{"formula": "Hg3Cd2ZnTe6", "sg": "No. 156", "xc": "r²SCAN", "atomic volume [Å^3/atom]": 34.2}
{"formula": "NiO2F", "sg": "No. 20", "xc": "TM", "remark": "doubtful: it includes the strain energy of another functional's geometry", "ΔHf [eV/atom]": -0.81}
{"formula": "AlGaB2P4", "sg": "No. 38", "case": "lattice fixed to that of GaAlB2As4", "xc": "PBEsol", "min. optical phonon freq. at Γ (imag. as negative) [cm-1]": 111.3}
{"formula": "PdTiGe", "sg": "No. 189", "case": "-0.5% strain applied along the [11-20] axis", "experiment": "unstrained PdTiGe (P-62m): volume = 15.52 Å³/atom (293 K, diffraction)", "xc": "r²SCAN", "atomic volume [Å^3/atom]": 15.5}
{"formula": "CuAgSr2S4", "sg": "No. 12", "xc": "r²SCAN", "atomic volume [Å^3/atom]": 24.0}
{"formula": "AgKO2", "sg": "No. 12", "xc": "PBEsol", "atomic volume [Å^3/atom]": 16.2}
{"formula": "ZnY5", "sg": "No. 123", "xc": "r²SCAN", "electronic density of states near the Fermi level (within about 0.2 eV) [states/eV per atom]": 1.327, "Drude plasma energy ħω_p averaged over directions [eV]": 2.793, "intraband plasma frequency ωp (E ∥ ab) [eV]": 3.054, "c-axis Drude plasma frequency [eV]": 2.178, "(ρλ)_avg over directions [10⁻¹⁶ Ω m²]": 18.03, "basal-plane ρλ [10⁻¹⁶ Ω m²]": 16.07}
{"formula": "CaMg2ZnBi2N6", "sg": "P1", "xc": "r2SCANh+SOC", "energy of mixing ΔE_mix (reference states: CaMg3Bi2N6 and CaZn3Bi2N6, both in space group P1) [meV atom⁻¹]": 3.980}
{"formula": "AlRu3Ti2", "sg": "No. 123", "xc": "HSE12s+SOC", "electronic density of states near the Fermi level (within about 0.2 eV) [states/eV per atom]": 0.366}
{"formula": "InNb5", "sg": "No. 123", "xc": "r2SCAN+D3(BJ)-ATM", "atomic volume [Å^3/atom]": 18.4}
{"formula": "vanadia", "sg": "No. 12", "xc": "PBEsol", "min. optical phonon freq. at Γ (imag. as negative) [cm-1]": -152.6}
{"formula": "niobium disulphide", "sg": "No. 166", "case": "0.5 GPa", "xc": "rVV10", "electronic density of states near the Fermi level (within about 0.2 eV) [states/eV per atom]": 0.653, "mean magnitude of the group velocity on the Fermi surface [10⁵ m/s]": 4.083}
{"formula": "Y2AlSi3", "sg": "Imm2", "xc": "PBEsol", "electronic density of states near the Fermi level (within about 0.2 eV) [states/eV per atom]": 0.443, "G_Hill [GPa]": 39.19, "polycrystalline Young's modulus (Hill) [GPa]": 102.8, "Drude plasma energy ħω_p averaged over directions [eV]": 4.398, "(ρλ)_avg over directions [10⁻¹⁶ Ω m²]": 15.48, "isotropic Poisson ratio (VRH)": 0.311}
{"formula": "L10 FeNi", "sg": "No. 123", "xc": "EAM (force field)", "remark": "without LO-TO splitting", "highest phonon wavenumber at q = 0 (without LO–TO splitting) [cm-1]": 297}
{"formula": "HfSi2GeO8", "sg": "Cmm2", "xc": "HSE06", "calculated electronic band gap [eV]": 4.65}
{"formula": "TiLiNaTeO6", "sg": "No. 146", "xc": "PBEsol", "bulk modulus B [GPa]": 54}
{"formula": "Ni2Co3", "sg": "I4/mmm", "xc": "r²SCAN", "C44 [GPa]": 128.8, "maximum spin magnetic moment on a single atom [Bohr magnetons]": 2.009}
{"formula": "ZnCd2SeTe2", "sg": "No. 119", "xc": "PBEsol", "remark": "doubtful", "average high-frequency dielectric constant": 8.934, "long-wavelength refractive index n∞ averaged over polarisation directions": 2.989}
{"formula": "SrZnGa", "sg": "Imm2", "xc": "PET-OMat-S (machine-learned potential)", "bulk modulus B [GPa]": 35}
{"formula": "triniobium aluminide", "sg": "No. 123", "experiment": "Nb3Al (phase not stated): band gap = 0 eV (a metal, no gap)", "xc": "HSE03", "calculated electronic band gap [eV]": 0.00}
{"formula": "BiNbO4", "sg": "I41/amd", "xc": "r²SCAN", "remark": "doubtful: two programs disagree under PBEsol", "ΔHf [eV/atom]": -2.23}
{"formula": "Bi2LaO4I", "sg": "No. 123", "xc": "SevenNet-0 (machine-learned potential)", "ΔHf [eV/atom]": -1.96}
{"formula": "MgSnSe2", "sg": "No. 186", "case": "+0.8% strain applied along the [1-100] axis", "xc": "r2SCAN+rVV10", "strain energy [meV atom⁻¹]": 0.181, "uniaxial stress (tension positive) [GPa]": 0.255}
{"formula": "Ga2VTa", "sg": "No. 38", "case": "+0.8% isotropic strain within the (001) plane", "xc": "HSE06", "calculated electronic band gap [eV]": 0.00}